Simulation summary

r²SCAN+rVV10 predicts that Ba₂N₄TiZr in P4mm has a calculated band gap of 1.16 eV.

In experiments on Sr2SnO4 (Cmce), the optical gap is 4.6 eV (roughly, at an unstated temperature, by optical absorption). r²SCAN+D3(BJ) predicts that strontium orthostannate (Sr₂SnO₄) in Fddd has a calculated band gap of 3.07 eV.